Computed values

crystal	space group	system	experimental value	theory	remark	result
CaMnIrP2	I-4m2	-	-	GGA-PBEsol	-	density of states within about 0.2 eV of the Fermi energy 0.457 states/eV per atom
K2CaC2O6	R-3m	-	-	MACE-MPA-0 (machine-learned potential)	-	formation energy per atom -2.19 eV/atom
LiFeP	P4/nmm	+1.5% uniaxial strain along [110]	unstrained LiFeP (anti-PbFCl structure, P4/nmm): a = 3.692, c = 6.031 Å	GGA-PBEsol	doubtful	lattice constant c 5.838 Å
yttrium cobalt oxide (Y$_2$CoO$_4$)	I4/mmm	-	-	GGA-PBE	-	density of states within about 0.2 eV of the Fermi energy 0.302 states/eV per atom; spin polarisation of the electronic states near the Fermi level -72.76 %; maximum site-projected spin moment 1.361 μB
cesium zinc sulfide (Cs$_2$ZnS$_2$)	Ibam	-	-	GGA-PBEsol	doubtful	hole conductivity effective mass (directional harmonic mean) 1.555 m_0
molybdenum sulfide (MoS$_2$)	-	ultrathin sheet	-	GGA-PBE	-	conduction band minimum below the vacuum level 4.22 eV
iridium cobalt nickel silicide (IrCoNiSi$_6$)	I4mm	-	-	PET-OMat-S (machine-learned potential)	-	polycrystalline shear modulus in the Voigt-Reuss-Hill approximation 46.06 GPa; E$_{Hill}$ 125.7 GPa; stiffness matrix element C11 218.3 GPa; stiffness matrix element C12 98.15 GPa; stiffness matrix element C13 139.8 GPa; stiffness matrix element C33 212.3 GPa
ordered W$_{0.75}$Mo$_{0.25}$Se$_2$	Pmm2	+3% uniaxial strain along [010]	-	GFN1-xTB (tight binding)	-	volume 19.6 Å^3/atom
Heusler FeCo$_2$Ge	Fm$\bar{3}$m	-	-	GGA-PBE	doubtful	density of states within about 0.2 eV of the Fermi energy 0.739 states/eV per atom; spin polarisation of the electronic states near the Fermi level -47.39 %
ordered Ga$_{0.75}$Al$_{0.25}$P$_{0.875}$As$_{0.125}$	P3m1	-	-	PBEsol+D3(BJ)	-	hole conductivity effective mass (directional harmonic mean) 0.314 m_0
cobalt vanadium ruthenium oxide (CoV$_2$RuO$_6$)	R3	-	-	GGA-PBEsol	doubtful	formation energy per atom -1.74 eV/atom
HfSn$_2$GeO$_8$	Pmmm	-0.8% biaxial strain in the (100) plane	-	r²SCAN	-	calculated energy band gap 2.05 eV
AuCu3-type ScPd$_3$	-	-	volume 15.63 Å³/atom (diffraction)	GGA-PBE	-	volume 16.1 Å^3/atom
Mg5Cd3S8	P222	+1% uniaxial strain along [100]	-	GGA-PBEsol	-	calculated min. direct gap 2.280 eV
calcium cadmium tin fluoride (Ca$_2$CdSnF$_8$)	P4mm	-	-	PBE+D3(BJ)	-	calculated min. direct gap 3.275 eV
delafossite AgTaN2	R-3m	-1% biaxial strain in the (0001) plane	-	mBJ	-	hole conductivity effective mass (directional harmonic mean) 0.411 m_0
Ga$_3$P$_2$As	P3m1	-	-	SevenNet-l3i5 (machine-learned potential)	-	stiffness matrix element C44 31.57 GPa; Poisson's ratio (Voigt–Reuss–Hill average) 0.272; Vickers hardness predicted by an empirical model 5.432 GPa; aggregate compressional wave velocity V$_P$ 5.098 km/s; isotropic aggregate V$_S$ 2.855 km/s; Debye characteristic temperature from elastic data 339.2 K
LiNaTa2O6	R3	-	-	SevenNet-l3i5 (machine-learned potential)	-	lowest ω$_{opt}$(Γ) (< 0 if imaginary) 116.2 cm-1
MgSnSSe	R3m	-	-	GGA-PBEsol	-	formation energy per atom -0.91 eV/atom
B2 YRh	-	at 4 GPa	-	GGA-PBE	doubtful	density of states within about 0.2 eV of the Fermi energy 0.527 states/eV per atom; avg. Fermi velocity v$_F$ 4.906 10⁵ m/s
sodium gold oxide (NaAu$_7$O$_4$)	C2/m	-	-	GGA-PBE	-	hole conductivity effective mass (directional harmonic mean) 0.455 m_0
SiGe	Cm	+4.5% shear strain between [010] and [001]	-	optB88-vdW	doubtful: the gap is so narrow that the bands may be inverted	hole conductivity effective mass (directional harmonic mean) 0.122 m_0
ruthenium boride (RuB$_2$)	Pmmn	-0.8% uniaxial strain along [100]	-	PET-MAD-S 1.6 (machine-learned potential)	-	lowest ω$_{opt}$(Γ) (< 0 if imaginary) 135.1 cm-1
ordered Ge$_{0.5625}$Si$_{0.4375}$	Pm	+1.2% biaxial strain in the (100) plane	-	GFN1-xTB (tight binding)	doubtful: the gap is so narrow that the bands may be crossed or inverted	calculated energy band gap 0.12 eV